ordered Sc0.5In0.5N (space group No. 227)
functional: PBE0+D3(BJ)-ATM
calculated VBM–CBM gap: 3.39 eV

CoFeNi2 (space group No. 166), (0001) in-plane biaxial strain of -1%
functional: EAM (force field)
average volume per atom: 11.0 A^3/atom

Pb6S5Se (space group P-3m1)
functional: CHGNet 0.3.0 (machine-learned potential)
average volume per atom: 27.6 A^3/atom

MnO8Sr3V (space group No. 160)
functional: LDA+U
average electron effective mass: 1.70 m_e

MgIn2SiO6 (space group I4/m)
functional: LDA
average volume per atom: 9.7 A^3/atom

NbSe2, freestanding sheet
functional: PBE
density of states within about 0.2 eV of the Fermi energy: 0.905 states/eV per atom
average in-plane Young's modulus of the sheet: 77.53 N/m

C2TaV (space group No. 187)
functional: PET-OMat-S (machine-learned potential)
E_form: -0.38 eV/atom

B2 AlRu
functional: r2SCAN
average volume per atom: 13.3 A^3/atom
lab value: volume = 13.39 Å³/atom (diffraction)

ordered SnS1.25Se0.75 (space group No. 8), (001) in-plane biaxial strain of -2%
functional: PBEsol
remark: doubtful
mh* (harmonic average over directions): 0.566 m_e

O7Pb3Zr2 (space group No. 139), under 12 GPa
functional: revPBE
average electron effective mass: 0.41 m_e

BInP2 (space group No. 160)
functional: PET-OMat-S (machine-learned potential)
E_form: 0.14 eV/atom

MoReS4 (space group No. 187)
functional: PBE+D3(BJ)
calculated VBM–CBM gap: 0.00 eV